- Cd<sub>2</sub>HgS<sub>2</sub>Se (Imm2): HSE volume 27 Å³/atom
- MgSe<sub>2</sub> (C2/m): MS0 (remark: doubtful: it relaxed to a cell whose proportions differ from the given one's by over 8%) volume 25 Å³/atom
- Sc<sub>3</sub>O (R-3c): r²SCAN volume 18 Å³/atom
- BaLaTi2N5 (P4/mmm): r²SCAN volume 14 Å³/atom
- Sc<sub>5</sub>Sb<sub>4</sub>S (Immm): GGA-PBEsol volume 23 Å³/atom
- Ni<sub>5</sub>Cu<sub>2</sub> (C2/m): PET-OMat-S (machine-learned potential) volume 11 Å³/atom
- InGaZnO<sub>4</sub> (R3m): r²SCAN volume 12 Å³/atom
- MnCo<sub>3</sub>Ni<sub>3</sub> (P6<sub>3</sub>/m): MEAM (force field) volume 11 Å³/atom
- HfAg<sub>5</sub> (P4/mmm): r²SCAN+SOC volume 18 Å³/atom
- La<sub>3</sub>Ni<sub>2</sub>Au<sub>2</sub> (P-1): r²SCAN volume 24 Å³/atom
- Au4Ag3Al (P4/mmm): PET-OMat-S (machine-learned potential) volume 18 Å³/atom
- Au<sub>8</sub>Sn (I4/mmm): PBEsol+D3(BJ)-ATM volume 17 Å³/atom
- Mg<sub>3</sub>Y<sub>3</sub>Hg<sub>3</sub>TlIn<sub>2</sub> (Imm2): GGA-PBEsol volume 23 Å³/atom
- Hf12Te3S (P1): HSE volume 21 Å³/atom
- Y<sub>6</sub>GaSb<sub>2</sub> (P-62m): GGA-PBEsol volume 27 Å³/atom
- Cd<sub>8</sub>Hg<sub>2</sub>Te<sub>3</sub>SSe<sub>6</sub> (Pm): PET-OMAD-S+D3(BJ) (machine-learned potential) volume 29 Å³/atom
- Nb<sub>5</sub>V (C2/m): GGA-PBEsol volume 17 Å³/atom
- BaIrIn<sub>2</sub> (R3m): r²SCAN volume 29 Å³/atom [expt.: BaIrIn2 (Cmcm): volume 25.71 Å³/atom (diffraction)]
- Mn<sub>5</sub>Co<sub>2</sub> (C2/c): MACE-MPA-0 (machine-learned potential) volume 11 Å³/atom
- CsAg<sub>2</sub>Br<sub>2</sub>Cl (Ama2): SevenNet-l3i5 (machine-learned potential) volume 36 Å³/atom
- SrMgPt<sub>2</sub>Si<sub>2</sub> (P-3m1): PET-OMAD-S (machine-learned potential) volume 19 Å³/atom
- MoPd<sub>2</sub> (Cmcm): MEAM (force field) volume 15 Å³/atom
- LiPrGe (P-62m): r²SCAN volume 23 Å³/atom
- Ru<sub>2</sub>NiPtAl<sub>4</sub> (Cmmm): GGA-PBEsol volume 13 Å³/atom